Calculated properties

Crystal & Space group & System & Functional & Remark & Result & measured \\
\hline
Ca4 N1 Pd2 & I4/mmm & neutral oxygen interstitial defect, 35-atom simulation cell & HSE & - & density of states within about 0.4 eV of the Fermi level 0.279 states/eV per atom & - \\
Cu1 Ir1 O3 & C2/m & - & optPBE-vdW & doubtful: it includes the strain energy of another functional's geometry & energy of formation -0.77 eV/atom & - \\
CoPt4Cu7 & P2/m & - & HSE & doubtful: it includes the strain energy of another functional's geometry & energy of mixing from Co5Cu7 and Pt5Cu7 in the Cmmm structure -88.93 meV/atom & - \\
Au3 Cu4 Rh1 (100) & C2/m & film 4.0 angstroms in thickness & r²SCAN+SOC & - & theoretical band gap 0.00 eV & - \\
Cd3 Hg6 S2 Te8 Zn1 & Cm & - & PET-OMat-S (machine-learned potential) & - & volume 33.8 Å³/atom & - \\
Ge4 La3 Pd2 Pt2 & Immm & neutral platinum-on-germanium antisite (3-fold site), 33-atom simulation cell & r²SCAN & - & mean outward shift of the defect site's first shell of neighbours 0.092 Å; largest shift of a host atom 0.126 Å & - \\
Br3 Cd2 Cl1 F2 K2 & Pm & - & r²SCAN & - & energy of mixing from KCdFCl2 and KCdFBr2 in the P21/m structure 2.005 meV/atom & - \\
Al4 Cu1 & I4/mmm & germanium on the aluminum site (next to 8 Al and 4 Cu), 25% Ge doping & rev-vdW-DF2 & - & density of states within about 0.4 eV of the Fermi level 0.389 states/eV per atom & - \\
Co1 Mo1 Ni2 Si5 (100) & I$\bar{4}$m2 & film 3.8 angstroms in thickness & vdW-DF2 & - & work function 4.76 eV & - \\
S2 Sb2 Se1 & C2/m & chlorine on the sulfur site (3-fold site), 1 out of 12 & HSE06+D3(BJ) & doubtful: it includes the strain energy of another functional's geometry & substitution energy 0.57 eV & - \\
Ga1 Pt4 Sr2 Zn3 & C222 & - & GGA-PBEsol & - & density of states within about 0.4 eV of the Fermi level 0.333 states/eV per atom & - \\
beta-Zn$_{2}$V$_{2}$O$_{7}$ & C2/m & - & LC-ωPBE & - & onset of strong absorption (10 per μm) 8.801 eV; reflectance at 589 nm 8.428 %; refractive index at 589 nm 1.818; extinction coefficient at 589 nm 0.000; refractive index at 193 nm 2.019; extinction coefficient at 193 nm 0.000 & - \\
Ti1 V4 W1 & F$\bar{4}$3m & tantalum on the vanadium site, 1 out of 16 & rSCAN & doubtful: it includes the strain energy of another functional's geometry & substitution energy 0.50 eV & - \\
Ba2LaTaO6 & R-3 & - & r²SCAN+rVV10 & - & theoretical widest gap near the Fermi level 4.202 eV; theoretical gap between filled and empty levels 4.202 eV & - \\
B2 C2 Sm1 (101) & P4/mbm & film 6.1 angstroms in thickness & GGA-PBEsol & - & density of states within about 0.2 eV of the Fermi level 1.736 states/eV per atom; spin polarisation near the Fermi level 93.01 %; largest spin moment on one atom 5.419 μB & - \\
As1 H1 Rb2 Zn1 & P2$_{1}$/m & - & HSE & - & lattice constant a 7.238 Å; lattice constant b 4.236 Å; lattice constant c 10.10 Å; density 3.567 g/cm³; mean distance to the nearest neighbour 2.399 Å; β of the conventional cell 110.1 ° & - \\
tetragonal PbTiO$_{3}$ & P4mm & - & r²SCAN & - & volume 13.0 Å³/atom & volume 12.63 Å³/atom (diffraction) \\
Al8 Ir2 V1 & Immm & - & r²SCAN & - & density of states within about 0.4 eV of the Fermi level 0.174 states/eV per atom & - \\
Bi2 O1 S2 & P4/nmm & tellurium on the sulfur site (4-fold site), 25% Te doping & HSE06+D3 & - & lattice constant a 3.982 Å; lattice constant c 14.88 Å; mean distance from the doped site to its 4 nearest neighbours 3.038 Å; change in volume per atom 9.488 % & - \\
Ca4 Ge3 Mg4 Si1 & I4mm & - & SevenNet-0 (machine-learned potential) & - & volume 23.8 Å³/atom & - \\
K2HSBr & P21/m & - & DD-r²SCANH & - & theoretical widest gap near the Fermi level 6.542 eV; theoretical gap between filled and empty levels 6.542 eV & - \\
wurtzite MgSe & - & silicon on the selenium site, 1 out of 36 & r²SCAN0 & doubtful & theoretical widest gap near the Fermi level 1.975 eV; theoretical gap between filled and empty levels 1.975 eV & undoped MgSe (zinc blende, F-43m): band gap 4.05 eV (300 K) \\
S3 Se2 Sn1 Te1 W2 & - & 2D form & GGA-PBEsol & doubtful & density of states within about 0.4 eV of the Fermi level 0.279 states/eV per atom; energy of mixing from W2SnS4Se2 and W2SnTe4Se2 as such sheets -19.27 meV/atom & - \\
MgTi2C & P63/mmc & - & HISS & - & density of states within about 0.4 eV of the Fermi level 0.464 states/eV per atom & - \\
Cu2 In1 Ir1 Sc4 & C2/m & - & optB88-vdW & - & density of states within about 0.4 eV of the Fermi level 0.662 states/eV per atom & - \\
PtCu2 & P-3m1 & - & GGA-PBEsol & - & volume 12.8 Å³/atom & - \\
Ca3 Pd1 Zn8 (100) & C2/m & film 13.1 angstroms in thickness & r²SCAN+D3(BJ)-ATM & - & theoretical band gap 0.00 eV & - \\
Cd4 Mg1 S3 Te2 & I$\bar{4}$m2 & - & PET-OMat-S+D3(BJ) (machine-learned potential) & - & shear modulus (Hill average) 13.99 GPa; Young's modulus (Hill average) 38.38 GPa; elastic constant C11 75.80 GPa; elastic constant C12 30.83 GPa; elastic constant C13 44.13 GPa; elastic constant C33 57.92 GPa & - \\
Se8 Sn3 Te1 & R$\bar{3}$m & 2D form, 1L nanosheet & sX-LDA & doubtful: this k-mesh is coarse for a metal & ionization energy 6.12 eV & - \\
Br1 Cs1 F1 & I4/mmm & - & HSE & - & lattice constant a 4.355 Å; lattice constant c 20.08 Å; density 4.045 g/cm³; mean distance to the nearest neighbour 2.595 Å; mean distance from Cs to its 5 nearest neighbours 3.058 Å & - \\
Co3 Ga1 Ti2 & P$\bar{3}$m1 & - & GGA-PBEsol & - & bulk modulus 195 GPa & - \\
Au1 C2 Li1 & P$\bar{6}$m2 & cadmium on the gold site, 1 out of 12 & GGA-PBEsol & - & substitution energy 0.33 eV & - \\